formula & symmetry & system & functional & remark & highest-frequency Γ mode without LO–TO splitting [cm⁻¹] & experiment \\
\hline
palmierite-type Ba3Nb2O8 & - & (10-10) plane strained biaxially by -1% & DFT (PBEsol) & without LO-TO splitting & 855 & - \\
monoclinic ordered Cs0.5K1.5AuBi & Pm, #6 & - & DFT (r2SCAN) & without LO-TO splitting & 150 & - \\
tetragonal NiAu2Zn & P4/mmm, #123 & - & PET-OMAD-S (machine-learned potential) & without LO-TO splitting & 201 & - \\
trigonal SnGeSiO6 & P312, #149 & - & DFT (PBEsol) & without LO-TO splitting & 752 & - \\
orthorhombic BeZn2S3 & Imm2, #44 & under an applied pressure of 9 GPa & DFT-LDA & without LO-TO splitting & 635 & - \\
rhombohedral In3Al4P4As3 & R3m, #160 & cell parameters taken from In3Al4P4Sb3 & DFT (r2SCAN) & without LO-TO splitting & 410 & - \\
hexagonal ordered CaCuP0.5As0.5 & P-6m2, #187 & - & MACE-MPA-0 (machine-learned potential) & without LO-TO splitting & 249 & - \\
Hf2SiO & P63/mmc & +1% biaxial strain in the (0001) plane & hybrid DFT (HSE06) & without LO-TO splitting & 456 & - \\
2H-germanium & - & applied [0001]–[11-20] shear of +1.5% & GFN1-xTB (tight binding) & without LO-TO splitting & 232 & unstrained Ge (4-layer polytype, P63/mmc): highest zone-centre phonon = 299 cm⁻¹ (powder, Raman) \\
monoclinic Y2Sc3N5 & C2/m, #12 & - & DFT (PBEsol) & without LO-TO splitting & 598 & - \\
tetragonal LuNi2Si2 & I4/mmm, #139 & - & DFT (PBEsol) & without LO-TO splitting & 438 & - \\
rhombohedral Ca2Rh3Cd & R-3m, #166 & cell parameters taken from Ca2Rh3Zn & DFT (PBEsol) & without LO-TO splitting & 317 & - \\
orthorhombic Mg3WAs3 & Cmcm, #63 & - & PET-MAD-S 1.6 (machine-learned potential) & without LO-TO splitting & 323 & - \\
LiYSe2 & I41/amd & - & HSEsol+SOC & without LO-TO splitting & 201 & - \\
tetragonal Cs2SeCl4Br2 & I4/mmm, #139 & (001) plane strained biaxially by +3% & DFT (PBEsol) & without LO-TO splitting & 260 & - \\
rhombohedral zinc indium selenide (ZnIn2Se4) & R3m, #160 & - & r2SCAN+D3(BJ) & without LO-TO splitting & 244 & - \\
cubic FrRbTiCl6 & F-43m, #216 & cell parameters taken from FrCsTiCl6 & DFT (r2SCAN) & without LO-TO splitting & 322 & - \\
monoclinic Sr2ThLi2S5 & C2/m, #12 & - & SG4 & without LO-TO splitting & 411 & - \\
rhombohedral InB4As2P3 & R3m, #160 & - & DFT (r2SCAN) & without LO-TO splitting & 752 & - \\
Ag2HgSnSTe3 & Cm & at 2 GPa & DFT (r2SCAN) & without LO-TO splitting & 319 & - \\
orthorhombic ordered WTa0.5Nb0.5C2 & Pmmm, #47 & - & DFT (PBEsol) & without LO-TO splitting & 698 & - \\
rhombohedral barium zirconate (BaZrO3) & R-3c, #167 & - & DFT (PBEsol) & without LO-TO splitting & 790 & BaZrO3 (cubic perovskite, Pm-3m): highest zone-centre phonon = 516 cm⁻¹ (single crystal, infrared reflectivity with Kramers-Kronig analysis) \\
rhombohedral SrCdSn2O6 & R3, #146 & - & MACE-MPA-0 (machine-learned potential) & without LO-TO splitting & 681 & - \\
orthorhombic ordered Sn0.375Ge0.625 & Amm2, #38 & - & GFN1-xTB (tight binding) & without LO-TO splitting & 244 & - \\
trigonal Hg3STe2 & P3m1, #156 & - & DFT (PBEsol) & without LO-TO splitting & 238 & - \\
monoclinic PS2 & C2/m, #12 & - & HSE06+D3(BJ) & without LO-TO splitting & 538 & - \\
rhombohedral ordered AlP0.2Sb0.8 & R3m, #160 & - & PET-OMAD-S (machine-learned potential) & without LO-TO splitting & 410 & - \\
tetragonal YSi2NbO8 & I-4m2, #119 & - & PET-OMAD-S (machine-learned potential) & without LO-TO splitting & 1039 & - \\
tetragonal magnesium acetylide (MgC2) & P42/mnm, #136 & +1.6% (110) biaxial strain, out-of-plane dimension fixed & DFT (r2SCAN) & without LO-TO splitting & 1975 & - \\
trigonal ordered Ga0.5Al1.5AsBi & P3m1, #156 & cell parameters taken from GaAl3As2Sb2 & DFT (r2SCAN) & without LO-TO splitting & 374 & - \\
cubic ScTiW4 & F-43m, #216 & cell parameters taken from ScTiFe4 & DFT (r2SCAN) & without LO-TO splitting & 416 & - \\
r-boron nitride & R3m, #160 & under an applied pressure of 3 GPa & r2SCAN+rVV10 & without LO-TO splitting & 1377 & BN (rhombohedral, ABC stacking, R3m) at ambient pressure: highest zone-centre phonon = 1366 cm⁻¹ (powder, Raman spectroscopy) \\